Calculated properties

1. cubic PbTiO3 in Pm-3m: HSE06 hybrid DFT computed smallest direct gap 2.762 eV
2. Tl<sub>3</sub>SbS<sub>3</sub> in R3m, no. 160: HSE06 hybrid DFT computed smallest direct gap 1.674 eV
3. Ag<sub>2</sub>ZnC<sub>4</sub>N<sub>4</sub>S<sub>4</sub> in C2/c, no. 15: HSE06@PBE computed smallest direct gap 4.351 eV
4. boron nitride in P6<sub>3</sub>/mmc, no. 194, -1% biaxial strain in the (0001) plane: r2SCAN+rVV10 computed smallest direct gap 4.243 eV; vs experiment: BN (hexagonal (layered), P63/mmc): smallest direct gap 6.42 eV (film, 300 K, photocurrent excitation spectroscopy)
5. Sb<sub>2</sub>Se<sub>2</sub>Te in R-3m, no. 166, +2% biaxial strain in the (0001) plane, other dimensions held: r2SCAN+rVV10 computed smallest direct gap 0.588 eV
6. AuScO<sub>2</sub> in P6<sub>3</sub>/mmc, no. 194, -1.5% biaxial strain in the (0001) plane: GGA-PBEsol computed smallest direct gap 1.860 eV
7. titanium orthosilicate in Cmmm, no. 65, +2% uniaxial strain along [001]: GW (G0W0@PBE) computed smallest direct gap 2.680 eV
8. InGa<sub>4</sub>AlP<sub>6</sub> in Cm, no. 8: HSE06@PBE computed smallest direct gap 2.077 eV
9. PbZnSSe in Pmm2, no. 25: HSEsol computed smallest direct gap 0.943 eV
10. MgSn<sub>2</sub>O<sub>3</sub>, 2D form, +4% uniaxial strain along a shortest lattice vector, other dimensions held: r2SCAN meta-GGA computed smallest direct gap 2.808 eV
11. Li<sub>2</sub>TaSbO<sub>6</sub> in R3, no. 146: revPBE computed smallest direct gap 3.359 eV
12. Mg2ZnO3 in P-3m1, -0.8% biaxial strain in the (0001) plane: GW (G0W0@PBE) computed smallest direct gap 5.229 eV
13. ordered In<sub>0.25</sub>Al<sub>0.75</sub>P<sub>0.25</sub>As<sub>0.75</sub> in R3m, no. 160: optB88-vdW computed smallest direct gap 0.900 eV
14. Sc<sub>3</sub>GaO<sub>6</sub> in R3, no. 146, on the lattice of In3GaO6: GGA-PBE computed smallest direct gap 3.848 eV
15. ordered Sr<sub>0.5</sub>Ca<sub>0.5</sub>Te in R-3m, no. 166: DFT-LDA computed smallest direct gap 2.263 eV
16. alpha-Si3N4 in P31c, -0.5% biaxial strain in the (11-20) plane: GFN1-xTB (tight binding) computed smallest direct gap 4.798 eV; vs experiment: unstrained Si3N4 (P31c): optical gap 5.6 eV (powder, diffuse reflectance edge)
17. Cu2GaBTe4 in I-4: GGA-PBEsol computed smallest direct gap 0.944 eV
18. ordered Hf<sub>0.5</sub>Zr<sub>0.5</sub>O<sub>2</sub> in P-4m2, no. 115: GW (G0W0@PBEsol) computed smallest direct gap 6.050 eV
19. ordered Si<sub>0.375</sub>Ge<sub>0.625</sub> in P-43m, no. 215, +0.5% biaxial strain in the (001) plane: PBE0@PBE computed smallest direct gap 1.616 eV
20. LaYAl2O6 in P4/mmm: r2SCAN meta-GGA computed smallest direct gap 4.081 eV
21. Ge2SiN4 in P21/m, +1.5% biaxial strain in the (001) plane, other dimensions held: r2SCAN+D3(BJ) computed smallest direct gap 3.161 eV
22. Al2TaNbN4O2 in P1, -2% biaxial strain in the (001) plane: HSE06@PBE computed smallest direct gap 4.463 eV
23. gold(I) chloride in P4<sub>2</sub>/ncm, no. 138: PBE+D3(BJ) computed smallest direct gap 1.868 eV
24. germanium dioxide in C222<sub>1</sub>, no. 20, +1% biaxial strain in the (001) plane: HSE06@PBE computed smallest direct gap 5.343 eV; vs experiment: unstrained GeO2 (rutile, P42/mnm): band gap 4.6 eV (single crystal, spectroscopic ellipsometry)